Simulation summary

crystal  symmetry  case  theory  atomic volume [A^3/atom]  lab value
γ-silicon nitride  Fd$\bar{3}$m, no. 227  under biaxial strain of +1.5% in the (111) plane  PBEsol  9  unstrained Si3N4 (P63/m): volume 10.40 Å³/atom (295 K, diffraction)
monoclinic yttrium oxide  -  -  PBEsol  13  Y2O3 (Ia-3): volume 14.87 Å³/atom (diffraction)
Pb6S2SeTe3  C2/m  -  r2SCAN  31  -
Mg$_{2}$Hg$_{3}$Se$_{5}$  I$\bar{4}$m2, no. 119  -  r2SCAN  28  -
PbSi$_{5}$Ge$_{6}$  P3m1, no. 156  pressure: 1 GPa  BEEF-vdW  23  -
Sr$_{2}$HfPtO$_{6}$  Fm$\bar{3}$m, no. 225  -  MACE-MPA-0 (machine-learned potential)  13  -
Na$_{2}$NiO$_{2}$  Immm, no. 71  under biaxial strain of -1% in the (100) plane  PBEsol  12  unstrained Na2NiO2 (Cmc21): volume 11.84 Å³/atom (diffraction)
Nb$_{6}$CoRh  Pm$\bar{3}$, no. 200  -  PET-OMat-S (machine-learned potential)  17  -
dimanganese nitride (Mn$_{2}$N)  P6$_{3}$/mmc, no. 194  -  optB88-vdW  9  -
MnFe$_{5}$Pd$_{2}$  Pmmm, no. 47  -  PBEsol  13  -
Zn$_{2}$Hg$_{2}$S$_{3}$Te  R3m, no. 160  -  PBEsol  25  -
SnGe$_{4}$SSe$_{4}$  R3m, no. 160  -  rev-vdW-DF2  23  -
Sr$_{4}$In$_{2}$Au$_{6}$Sn$_{3}$Ge$_{5}$  Fmm2, no. 42  -  HSE06  23  -
Ti3MoCo2Si3  Amm2  -2% biaxial strain in the (001) plane  HSE06  13  -
C$_{16}$H$_{10}$HgN$_{4}$S$_{4}$  C2, no. 5  under biaxial strain of -2.4% in the (001) plane  r2SCAN+D3(BJ)  12  unstrained C16H10HgN4S4 (C2): volume 12.51 Å³/atom (105 K, diffraction)
L10 AuCu  P4/mmm  -0.8% uniaxial strain along [110]  rev-vdW-DF2  15  unstrained AuCu (P4/mmm): volume 14.39 Å³/atom (diffraction)
MoAu5  P2/m  -1.6% biaxial strain in the (001) plane  SevenNet-l3i5 (machine-learned potential)  18  -
RhPt$_{2}$Cu$_{4}$Ni  I4/mmm, no. 139  under biaxial strain of -0.5% in the (001) plane  PET-OMat-S (machine-learned potential)  13  -
AgIrS$_{2}$  P$\bar{3}$m1, no. 164  -  HISS  18  -
W2VS3Se3  Cm  -1.5% biaxial strain in the (100) plane  r2SCAN+D3(BJ)  19  -
Hf$_{4}$Zr$_{2}$InBi$_{2}$  Amm2, no. 38  -  MACE-MPA-0 (machine-learned potential)  23  -
Co$_{2}$Pt  P$\bar{3}$m1, no. 164  -  rMS-RPBEl  12  -
Fe$_{5}$Co$_{4}$Si$_{3}$  Imm2, no. 44  -  HSE06  11  -
RbCO  I4/mmm, no. 139  -  PBEsol  18  -
Ga$_{7}$N$_{3}$As$_{4}$  R3m, no. 160  pressure: 16 GPa  PBEsol  15  -
Hf$_{2}$Ti$_{2}$IrCu  P4/mmm, no. 123  under biaxial strain of -3.6% in the (001) plane  PET-OMat-S (machine-learned potential)  17  -
calcium hexaboride (CaB$_{6}$)  Pm$\bar{3}$m, no. 221  -  MS0  10  volume 10.17 Å³/atom (diffraction)
InScB$_{2}$N$_{4}$  I$\bar{4}$2m, no. 121  -  r2SCAN  10  -
Hg$_{4}$Sn$_{4}$S$_{2}$Te$_{5}$Se  P2/m, no. 10  -  PBEsol  26  -
Ni$_{5}$CuSb$_{2}$  R3m, no. 160  R3m ordering, 25% unlike pairs  r2SCAN  14  -
Ru$_{2}$NiAl$_{2}$  I4mm, no. 107  -  MACE-MPA-0 (machine-learned potential)  13  -
CdZnTe$_{2}$  Pna2$_{1}$, no. 33  uniaxial strain ε = -1.2% along [001]  PBEsol  30  -